Task: estimate the PET-OMAD-S (machine-learned potential) result for Pt5 Zn3 (space group Pbam, orthorhombic).
Answer: mean atomic volume 14.2 Å^3/atom

Task: estimate the DFT (r2SCAN) result for NbS (space group P-6m2) (+0.75% uniaxial strain along [1-100]).
Answer: mean atomic volume 15.7 Å^3/atom
In the lab, unstrained NbS (P-6m2) shows a volume of 15.55 Å³/atom (diffraction).

Task: estimate the mBEEF result for F6 Sc1 W1 (space group Fm-3m, cubic).
Answer: mean atomic volume 16.8 Å^3/atom

Task: estimate the DFT (PBEsol) result for Fe3 Ru1 Ti4 (space group I4/mmm, tetragonal) (P = 8 GPa).
Answer: mean atomic volume 12.4 Å^3/atom

Q: What does DFT (PBEsol) give for FeCo2Pt5 (space group Amm2)?
A: The mean atomic volume is 13.7 Å^3/atom.

Task: estimate the hybrid DFT (HSE06) result for tin(II) selenide (SnSe) (space group I4/m, tetragonal) (P = 1 GPa).
Answer: mean atomic volume 32.1 Å^3/atom
Experiment gives SnSe (Fm-3m) at ambient pressure a volume of 27.27 Å³/atom (diffraction).

Task: estimate the HISS result for Fe1 Mn2 Ni9 (space group P-3m1, trigonal).
Answer: mean atomic volume 11.4 Å^3/atom

Task: estimate the hybrid DFT (HSE06) result for Co2 Ga1 Pt1 Sc4 (space group R-3m, rhombohedral).
Answer: mean atomic volume 17.5 Å^3/atom

Q: What does DFT (r2SCAN) give for As2 O8 Pb1 Ti1 (space group C2/m, monoclinic) (+4.5% equibiaxial strain in (010))?
A: The mean atomic volume is 15.0 Å^3/atom.

Q: What does PET-OMat-S (machine-learned potential) give for Co2 Ni1 Pt1 (space group P4/mmm, tetragonal)?
A: The mean atomic volume is 12.2 Å^3/atom.

Q: What does DFT (r2SCAN) give for Ga2O3 (space group Ia-3)?
A: The mean atomic volume is 10.0 Å^3/atom.
When Ga2O3 (C2/m) is measured, the volume is 10.44 Å³/atom (273 K, diffraction).

Task: estimate the DFT (r2SCAN) result for Cd1 Ga4 P4 Se1 (space group R3m, rhombohedral).
Answer: mean atomic volume 21.6 Å^3/atom